Computed values

Crystal & Symmetry & System & experiment & Method & Mean atomic volume [Å^3/atom] \\
\hline
NiAs-type AuSn & - & - & volume 22.35 Å³/atom (diffraction) & r2SCAN & 22.9 \\
hafnium chromium antimonide HfCrSb2 & P-3m1 & - & - & LDA & 21.2 \\
Ir2ZnC2 & I4/mmm & - & - & PBE & 12.1 \\
SnSSe & I212121 & - & - & PBE+D3(BJ) & 28.3 \\
Nb-W-Mo compound NbWMo2 & Pm & +2% biaxial strain in the (001) plane & - & PET-OMAD-S (machine-learned potential) & 16.2 \\
NbW2MoS5Te3 & Pm & - & - & r2SCAN+D3(BJ) & 21.0 \\
BaZnOS & Cmcm & -3% uniaxial strain along [100] & unstrained BaZnOS (Cmcm): volume 19.47 Å³/atom (240 K, diffraction) & r2SCAN+D3(BJ)-ATM & 19.0 \\
lead calcium tin oxide PbCaSn2O6 & P4/mmm & - & - & SevenNet-l3i5 (machine-learned potential) & 13.7 \\
In2PAs & P-4m2 & - & - & PBE+D3 & 27.6 \\
zirconium titanium nitride Zr6TiN7 & R-3m & +1% biaxial strain in the (0001) plane & - & PET-OMat-S (machine-learned potential) & 11.9 \\
tungsten molybdenum nitride WMoN2 & P63/mmc & - & - & LDA & 9.8 \\
NbMo3N4 & P-3m1 & - & - & MACE-MPA-0 (machine-learned potential) & 10.2 \\